{"formula": "tetragonal IrRh6In", "sg": "No. 123", "case": "-1.5% axial strain in the [001] direction", "xc": "DFT-PBEsol", "electronic density of states near the Fermi level (within about 0.2 eV) [states/eV per atom]": 0.882, "E_strained − E_unstrained [meV per atom]": 2.716, "uniaxial stress (tension positive) [GPa]": -4.013}
{"formula": "trigonal ordered Ge0.5Sn0.5STe", "sg": "No. 164", "xc": "rev-vdW-DF2", "volume [Å^3/atom]": 25.5}
{"formula": "monoclinic ordered Cs0.5K0.5TiO6I", "sg": "No. 5", "case": "(001) in-plane biaxial strain of +1.6%", "xc": "DFT-HSE06", "calculated direct band gap [eV]": 3.779, "E_strained − E_unstrained [meV per atom]": 1.930, "average in-plane stress (tensile positive) [GPa]": 1.154}
{"formula": "ordered In0.75Ga0.25Te", "case": "2D form", "xc": "DFT-r2SCAN", "calculated energy gap [eV]": 1.64}
{"formula": "Li4UO5", "sg": "I4/m", "case": "+1.5% biaxial strain in the (001) plane", "xc": "N12", "E_strained − E_unstrained [meV per atom]": 1.494, "average in-plane stress (tensile positive) [GPa]": 2.114}
{"formula": "Au6In5Bi", "sg": "R32", "xc": "HSE12", "volume [Å^3/atom]": 22.9}
{"formula": "orthorhombic CoNiCu3", "sg": "No. 44", "case": "under +5.4% shear between [001] and [010]", "xc": "PET-OMat-S (machine-learned potential)", "E_strained − E_unstrained [meV per atom]": 9.947, "shear component of the stress tensor [GPa]": 5.195}
{"formula": "Y5SiS4", "sg": "I4/m", "xc": "PET-OMAD-S (machine-learned potential)", "elastic stiffness coefficient c44 [GPa]": 28.67, "νH": 0.277, "aggregate compressional wave velocity VP [km/s]": 5.652, "vt (polycrystal) [km/s]": 3.141, "elastic Debye temperature θD [K]": 376.6}
{"formula": "hexagonal tungsten diselenide", "sg": "No. 187", "expt.": "WSe2 (P63/mmc): density 9.2 g/cm³", "xc": "HSE06+D3", "a [Å]": 3.266, "c lattice constant [Å]": 7.149, "D_calc [g/cm^3]": 8.595, "average distance from each atom to its closest neighbor [Å]": 2.515, "shortest Se–neighbor distance in the first coordination shell [Å]": 2.515, "longest Se–neighbour distance in the first coordination sphere [Å]": 2.515}
{"formula": "orthorhombic Li2YScTe4", "sg": "No. 74", "xc": "DFT-PBEsol", "volume [Å^3/atom]": 26.2}
{"formula": "Ti3Cu4SiGe", "sg": "P-62c", "xc": "PET-OMAD-S (machine-learned potential)", "arithmetic mean of the Voigt and Reuss shear moduli [GPa]": 71.56, "Young's modulus (Voigt–Reuss–Hill average) [GPa]": 184.1, "highest Gamma-point phonon wavenumber of the calculated cell [cm^-1]": 377.6, "E − E(P-6 ordering) [meV per atom]": 1.362, "νH": 0.287, "aggregate compressional wave velocity VP [km/s]": 5.931}
{"formula": "monoclinic Cs2CaZn2S4", "sg": "No. 12", "xc": "DFT-HSE06", "calculated direct band gap [eV]": 3.590}
{"formula": "tetragonal MnFe3Ni12", "sg": "No. 123", "xc": "HISS", "net magnetic moment μ [Bohr magnetons per atom]": 1.47}
{"formula": "InSb", "sg": "Cmcm", "xc": "DFT (LDA)", "remark": "doubtful: it includes the strain energy of another functional's geometry", "ΔE relative to C2/m [meV per atom]": -89.18}
{"formula": "WV2C", "sg": "Cmcm", "case": "+1% uniaxial strain along [100]", "xc": "DFT-PBEsol", "electronic density of states near the Fermi level (within about 0.2 eV) [states/eV per atom]": 0.480, "E_strained − E_unstrained [meV per atom]": 1.222, "uniaxial stress (tension positive) [GPa]": 3.606}
{"formula": "monoclinic ZnSiPSb", "sg": "No. 9", "xc": "MACE-MPA-0 (machine-learned potential)", "lowest optical phonon frequency at Γ (imaginary shown as negative) [cm^-1]": 67.87}
{"formula": "pyrochlore Ca2Ru2O7", "xc": "SevenNet-0 (machine-learned potential)", "formation energy from the elements [eV per atom]": -1.77}
{"formula": "orthorhombic Ag2GeS3", "sg": "No. 36", "case": "-2.4% axial strain in the [010] direction", "expt.": "Ag2GeS3 (Cmc21): a = 11.788, b = 7.075, c = 6.343 Å (300 K, synchrotron powder XRD, on the paper's own axes); unstrained Ag2GeS3 (orthorhombic, Cmc21): density 4.82 g/cm³ (experimental)", "xc": "DFT-HSE06", "a [Å]": 12.09, "b lattice parameter [Å]": 6.888, "c lattice constant [Å]": 6.479, "D_calc [g/cm^3]": 4.736, "average distance from each atom to its closest neighbor [Å]": 2.307, "shortest Ag–neighbor distance in the first coordination shell [Å]": 2.531}
{"formula": "orthorhombic Sr4TaSbN2O6", "sg": "No. 38", "xc": "DFT-r2SCAN", "formation energy from the elements [eV per atom]": -2.46}
{"formula": "trigonal RaHg2P2", "sg": "No. 164", "xc": "DFT-r2SCAN", "a [Å]": 4.469, "c lattice constant [Å]": 7.806, "D_calc [g/cm^3]": 8.475, "average distance from each atom to its closest neighbor [Å]": 2.790}
{"formula": "monoclinic Mn3Ni2IrSi6", "sg": "No. 12", "xc": "DFT (LDA)", "electronic density of states near the Fermi level (within about 0.4 eV) [states/eV per atom]": 0.486}
{"formula": "LaAg6Si2", "sg": "P4/mmm", "xc": "DFT-PBEsol", "remark": "doubtful", "arithmetic mean of the Voigt and Reuss shear moduli [GPa]": 39.54, "Young's modulus (Voigt–Reuss–Hill average) [GPa]": 105.9, "elastic stiffness coefficient c33 [GPa]": 138.2, "νH": 0.339, "aggregate compressional wave velocity VP [km/s]": 4.344, "vt (polycrystal) [km/s]": 2.143}
{"formula": "CrHfF6", "sg": "I4/mmm", "case": "spins ferromagnetic", "xc": "SCAN+rVV10", "largest local spin magnetic moment μ_spin [Bohr magnetons]": 3.755}
{"formula": "orthorhombic TiAlO3", "sg": "No. 62", "case": "+4.5% biaxial (001) strain at constant perpendicular cell length", "xc": "PET-OMat-S (machine-learned potential)", "E_strained − E_unstrained [meV per atom]": 47.78, "average in-plane stress (tensile positive) [GPa]": 16.25}